{"compound": "SnGa5Ba5", "space_group": "P-6m2", "system": "Hg_Ga defect (3-fold site), 1 in 20", "method": "HSE06 hybrid DFT", "near-Fermi-level density of states (DOS, window half-width ≈ 0.4 eV) [states/eV per atom]": 0.279}
{"compound": "AuAg4In7", "space_group": "Amm2", "system": "neutral Ag vacancy, 24-atom cell, from the pure elements", "method": "PET-MAD-S 1.6 (machine-learned potential)", "defect formation enthalpy ΔHf [eV]": 0.27}
{"compound": "AuBa2P (11-20)", "space_group": "R-3m", "system": "18.5 Å film", "method": "HSE06 hybrid DFT", "computed lowest direct band-gap energy E_dir [eV]": 1.005}
{"compound": "Ba2Se3", "space_group": "I4_1md", "system": "As_Se defect (5-fold site), 1 in 18", "method": "DFT (PBEsol)", "remark": "doubtful: it relaxed to a cell whose proportions differ from the given one's by over 8%", "total magnetic moment per cell [μ_B]": 1, "largest local magnetic moment (spin contribution) [μ_B]": 0.281}
{"compound": "AuAsTe4", "space_group": "C2/m", "system": "(010) surface, 8.4 Å film", "method": "DFT (PBEsol)", "E_surf [J/m²]": 0.50}
{"compound": "Pt5CrAs", "space_group": "P4/mmm", "method": "DFT (PBEsol)", "cell parameter a [Å]": 3.903, "unit cell dimension c [Å]": 7.097}
{"compound": "O1-NiO2", "space_group": "P-3m1", "system": "P substituting for Ni, 1 in 9", "method": "rVV10", "energy of substitution [eV]": -3.39}
{"compound": "AlGeP", "space_group": "P3m1", "method": "DFT-LDA", "electron effective mass [m_e]": 0.34}
{"compound": "In6Pd", "space_group": "P4/mmm", "system": "neutral In_i defect, 28-atom cell, Pd-rich", "method": "r2SCAN+D3(BJ)-ATM+SOC", "remark": "doubtful: it includes the strain energy of another functional's geometry", "defect formation enthalpy ΔHf [eV]": 0.72}
{"compound": "HfPd2Ag", "space_group": "P4/mmm", "system": "Ta substituting for Hf, 1 in 8", "method": "rev-vdW-DF2", "near-Fermi-level density of states (DOS, window half-width ≈ 0.4 eV) [states/eV per atom]": 0.420}
{"compound": "Ag2Au8Sc", "space_group": "C2/m", "method": "HSE06 hybrid DFT", "near-Fermi-level density of states (DOS, window half-width ≈ 0.4 eV) [states/eV per atom]": 0.233}
{"compound": "Ni2Co", "system": "thin film exposing the (0001) face, about 12 Å thick ({111} on the underlying cubic axes), with Pt for the outermost Ni", "method": "DFT (PBEsol)", "nearest-neighbor distance averaged over all atoms [Å]": 2.432, "thickness between the outermost atoms [Å]": 10.44, "dNN between a substituted site and the rest of the film [Å]": 2.648}
{"compound": "Al2InB2As5 (11-20)", "space_group": "R3m", "system": "7.6 Å film", "method": "HISS", "remark": "doubtful: it includes the strain energy of another functional's geometry", "E_surf [J/m²]": 0.49}
{"compound": "HfAgGe2", "space_group": "P4/nmm", "system": "Si substituting for Ge (next to 4 Ge and 4 Hf), 1 in 16", "method": "r2SCAN meta-GGA", "cell parameter a [Å]": 3.838, "unit cell dimension c [Å]": 9.593, "mean dopant-site bond length (CN = 8) [Å]": 2.766, "lattice volume change on a per-atom basis [%]": -0.412}
{"compound": "Ca2Fe2Ge2N", "space_group": "C2/m", "method": "WC", "computed E_gap [eV]": 0.00}
{"compound": "monoclinic VInO4", "space_group": "C2/m", "system": "Hf_V defect (site 1 of 2), 1 in 4", "method": "r2SCAN meta-GGA", "remark": "doubtful: it relaxed to a cell whose proportions differ from the given one's by over 8%", "total magnetic moment per cell [μ_B]": 1, "largest local magnetic moment (spin contribution) [μ_B]": 0.460}
{"compound": "NiEu2BaO5", "space_group": "Immm", "experimental value": "volume 14.24 Å³/atom (diffraction)", "method": "MACE-MPA-0 (machine-learned potential)", "average volume per atom [A^3/atom]": 14.6}
{"compound": "Nb2HfP", "space_group": "Cmcm", "system": "Zr_Hf defect, 1 in 6", "method": "AM05", "near-Fermi-level density of states (DOS, window half-width ≈ 0.4 eV) [states/eV per atom]": 0.526}
{"compound": "Cu2NiCo4", "space_group": "C2/m", "method": "HSE06 hybrid DFT", "near-Fermi-level density of states (DOS, window half-width ≈ 0.4 eV) [states/eV per atom]": 0.241, "largest local magnetic moment (spin contribution) [μ_B]": 2.257}
{"compound": "Cu4Pt5W (101)", "space_group": "P4/mmm", "system": "10.9 Å film", "method": "BEEF-vdW", "computed E_gap [eV]": 0.00}
{"compound": "Cr3Nb2Si", "space_group": "P6_3/mmc", "system": "neutral Vac_Nb defect, 36-atom cell, from the pure elements", "method": "SCAN+rVV10", "remark": "doubtful: it includes the strain energy of another functional's geometry", "defect formation enthalpy ΔHf [eV]": 5.03}
{"compound": "Al8AgCuRh2", "space_group": "P-1", "method": "DFT (PBEsol)", "remark": "doubtful", "near-Fermi-level density of states (DOS, window half-width ≈ 0.4 eV) [states/eV per atom]": 0.267}
{"compound": "Ti3Pt", "space_group": "Pm-3n", "system": "Ni substituting for Pt, 1 in 8", "method": "r2SCAN meta-GGA", "near-Fermi-level density of states (DOS, window half-width ≈ 0.4 eV) [states/eV per atom]": 1.173}
{"compound": "Ga7P6As", "space_group": "Cm", "system": "Ge_P defect (site 4 of 6), 1 in 12", "method": "r2SCAN+rVV10+SOC", "remark": "doubtful: it includes the strain energy of another functional's geometry", "energy of substitution [eV]": 1.74}